First-principles data

| crystal | space group | method | remark | C<sub>33</sub> [GPa] | C<sub>44</sub> [GPa] | C<sub>66</sub> [GPa] | experimental value |
|---|---|---|---|---|---|---|---|
| B1 lithium fluoride | - | PBE+D3 | - | 132 | 64.1 | 64.1 | C44 = 63 GPa (rock-salt, single crystal, 293 K) |
| chromite (FeCr<sub>2</sub>O<sub>4</sub>) | - | optB86b-vdW | - | 247 | 70.4 | 70.4 | C44 = 117 GPa (chromite, spinel, single crystal, 298 K) |
| Bi4Si3O12 | I-43d | r²SCAN+D4 | - | 152 | 54.7 | 54.7 | - |
| rock-salt HfN | Fm-3m | revTPSS | - | 636 | 116 | 116 | C44 = 150 GPa (295 K, neutron scattering) |
| cubic rubidium tetrahydroborate | F-43m, no. 216 | LDA | - | 48.3 | 5.8 | 5.8 | - |
| rock-salt YbSe | Fm-3m | vdW-DF2 | - | 109 | 26.5 | 26.5 | - |
| Co<sub>3</sub>Al<sub>2</sub>Si<sub>3</sub>O<sub>12</sub> garnet | - | r²SCANh | - | 326 | 95.0 | 95.0 | - |
| rocksalt lanthanum monotelluride | - | revPBE+D3 | - | 170 | 6.7 | 6.7 | - |
| tetragonal thallium indium diselenide | - | LDA | - | 86.0 | 15.3 | 13.8 | C33 = 83.54 GPa (single crystal, ultrasonic pulse-echo overlap), C44 = 11.88 GPa (single crystal, ultrasonic pulse-echo overlap), C66 = 11.24 GPa (single crystal, ultrasonic pulse-echo overlap) |
| half-Heusler TiCoSb | F-43m | optB86b-vdW | - | 272 | 69.5 | 69.5 | - |
| CsSCN | Pnma | optB86b-vdW | - | 31.4 | 2.8 | 3.8 | - |
| wurtzite GaN | P63mc | optB88-vdW | - | 361 | 89.6 | 106 | C33 = 398 GPa (wurtzite, single crystal, bulk), C44 = 105 GPa (298 K), C66 = 123 GPa (give or take 10) |
| beta-GaS | P63/mmc | r²SCAN+D4 | - | 35.3 | 9.3 | 45.6 | C33 = 36 GPa, C44 = 8 GPa, C66 = 44.3 GPa (Brillouin scattering by Polian et al.) |
| half-Heusler ZrCoSb | - | vdW-DF3-opt2 | - | 278 | 68.3 | 68.3 | - |
| orthorhombic Y-124 (Ba<sub>2</sub>YCu<sub>4</sub>O<sub>8</sub>) | Cmmm, no. 65 | vdW-DF-cx | - | 193 | 16.4 | 56.2 | - |
| LiYF4 | I41/a | HSEsol | - | 176 | 42.6 | 24.9 | C33 = 156 GPa (ultrasonic), C44 = 40.6 GPa (ultrasonic), C66 = 17.7 GPa (ultrasonic) |
| barite (barium sulfate) | - | r2SCAN | - | 110 | 6.9 | 24.9 | - |
| B2 TmZn | - | r2SCAN | - | 108 | 56.6 | 56.6 | C44 = 52.2 GPa (300 K) |
| rocksalt strontium selenide | Fm-3m, no. 225 | PBE | - | 93.1 | 21.3 | 21.3 | - |
| monticellite (calcium magnesium orthosilicate) | - | r²SCANh | - | 237 | 65.3 | 53.3 | - |
| cubic cadmium(II) fluoride | - | r2SCAN | - | 191 | 24.0 | 24.0 | C44 = 21.8 GPa |
| wurtzite zinc(II) oxide | P6<sub>3</sub>mc, no. 186 | PBE | - | 200 | 37.1 | 41.2 | C33 = 209.5 GPa (hexagonal), C44 = 42.47 GPa, C66 = 44.29 GPa (wurtzite) |
| orthorhombic dinickel silicide | - | BLYP | it relaxed far from the starting structure | 265 | 53.6 | 79.9 | - |
| cubic cerium monosulfide (CeS) | Fm-3m, no. 225 | optB86b-vdW | - | 257 | 29.0 | 29.0 | - |
| B2 YMg | - | PBE0 | - | 62.3 | 46.7 | 46.7 | C44 = 39 GPa |
| cubic triiron aluminide (Fe<sub>3</sub>Al) | Fm-3m, no. 225 | vdW-DF-cx | - | 236 | 154 | 154 | C44 = 138 GPa (sound velocities) |
| rhombohedral perovskite praseodymium aluminate | - | r2SCAN | - | 430 | 129 | 117 | - |
| Ca4Al6WO16 | I-43m | HSE06 | - | 116 | 56.9 | 56.9 | - |
| rocksalt europium(II) selenide | - | B3LYP | - | 94.4 | 23.4 | 23.4 | C44 = 22.8 GPa (cubic, 77 K) |
| manganese aluminum oxide spinel | - | revPBE | - | 241 | 93.6 | 93.6 | C44 = 124.9 GPa (single crystal, Brillouin scattering) |
| cubic perovskite potassium nickel trifluoride | - | HSEsol | - | 176 | 39.4 | 39.4 | - |
| gadolinium orthoferrite perovskite | - | PBE0 | - | 310 | 94.3 | 119 | - |